Computed values

rVV10 run on Hf2SnPtS8 [P3m1] (remark: without LO-TO splitting) finished: highest-frequency Γ mode without LO–TO splitting = 341 1/cm
r2SCAN+D3(BJ)-ATM run on AuAlSe2 [I-42d, #122] (remark: doubtful) finished: mean high-frequency relative permittivity = 8.350, orientationally averaged refractive index in the long-wavelength limit = 2.890
HISS run on Sr2LaNbO6 [C2/m, #12] finished: computed Eg = 5.40 eV
optB86b-vdW run on Fe5NiGa2 [I4/mmm, #139] finished: computed Eg = 0.00 eV
SevenNet-l3i5+D3(BJ) (machine-learned potential) run on pyrophyllite dehydroxylate (Al2Si4O11) (remark: without LO-TO splitting) finished: highest-frequency Γ mode without LO–TO splitting = 1104 1/cm
WC run on CsZnTlH4 [I4mm] finished: hole eff. mass (directional harmonic avg.) = 0.506 m_0
HSE06 hybrid DFT run on Ba2SrCl6 [P-62m, #189] finished: formation enthalpy = -2.70 eV per atom
r2SCAN+D3(BJ) run on Sn3PtS6Se2 [P3m1, #156], ε_[11-20] = +2.4%, uniaxial finished: average transverse strain = -0.729 %
r2SCAN meta-GGA run on InGa2AlSb4 [R3m, #160] finished: formation enthalpy = -0.23 eV per atom
r2SCAN meta-GGA run on inverse spinel Fe3O4, ε_[001] = -1.5%, uniaxial finished: lowest optical phonon frequency at Γ (imaginary shown as negative) = 131.9 1/cm
DFT (PBEsol) run on K2PdO2 [Immm, #71] finished: mass density = 4.545 g/cm^3, average nearest-neighbor distance = 2.321 Å, a-axis lattice constant = 3.129 Å, b-axis length = 5.981 Å, cell length c = 8.457 Å, mean distance between the oxygen site and the 2 closest atoms = 2.051 Å [measured: density = 4.436 g/cm³ (X-ray density, X-ray diffraction), a = 8.523, b = 6.089, c = 3.119 Å (X-ray diffraction, on the paper's own axes)]
HSE06 hybrid DFT run on GaVO4 [I41/amd], on the lattice of ScVO4 finished: computed Eg = 3.79 eV
DFT (PBEsol) run on Ag2Zn3Al3 [R32, #155] finished: incompressibility = 97 GPa
PET-MAD-S 1.6 (machine-learned potential) run on BaHfN2 [I-42d, #122] finished: elastic stiffness constant C44 = 38.76 GPa, VRH Poisson's ratio = 0.356, polycrystalline longitudinal sound velocity = 4.207 km/s, vt (polycrystal) = 1.987 km/s, θD^el = 249.6 K
DFT (PBEsol) run on WRuNi2 [Cmmm] finished: mean atomic volume = 12.4 Å^3/atom
HSE06 hybrid DFT run on ilmenite-type MgGeO3 [R-3], +3% biaxial strain in the (10-10) plane, other dimensions held finished: computed Eg = 5.34 eV [measured: unstrained MgGeO3 (Pbca): optical gap = 5.68 eV (polycrystal, 295 K, diffuse reflectance)]
DFT (PBEsol) run on LiHSe [Cc, #9], ε_[001] = -1.6%, uniaxial finished: E_strain = 0.350 meV atom⁻¹, uniaxial tensile stress (negative in compression) = -0.398 GPa
HSE06 hybrid DFT run on FeF4 [Cmmm, #65], ε_[100] = +0.75%, uniaxial (remark: not the ground state) finished: computed Eg = 2.69 eV
DFT (PBEsol) run on SnZrI4Cl2 [P-1, #2] finished: hole eff. mass (directional harmonic avg.) = 0.618 m_0, Hill-averaged shear modulus GH = 8.22 GPa, Young's modulus E in the Hill approximation = 20.48 GPa, largest normal-mode wavenumber at the simulation cell's Brillouin-zone center = 267.4 1/cm, mixing energy relative to SnZrCl6 and SnZrI6 in the R-3 structure = 18.39 meV atom⁻¹, VRH Poisson's ratio = 0.246
DFT (PBEsol) run on AgCu [P63/mmc] (remark: doubtful: the cell is unstable against strain in DFT) finished: elastic stiffness constant C11 = 94.50 GPa, elastic stiffness constant C12 = 134.4 GPa, elastic stiffness constant C13 = 81.08 GPa, elastic stiffness constant C33 = 157.6 GPa, elastic stiffness constant C44 = 38.70 GPa
DFT (PBEsol) run on In3AlAs3Bi [R3m] finished: mean atomic volume = 29.0 Å^3/atom
r2SCAN meta-GGA run on PtTe [P6_3/mmc, #194] finished: DOS near EF (about ±0.2 eV) = 0.554 states/eV per atom, average vF = 6.442 10⁵ m/s
AM05 run on TiIrFeGe [I-4m2, #119] (remark: doubtful: it includes the strain energy of another functional's geometry) finished: formation enthalpy = -0.57 eV per atom
PBEsol+D3(BJ)+U run on Mg2Cd3ZnO6 [C2, #5] finished: conduction-band effective mass = 0.28 m_0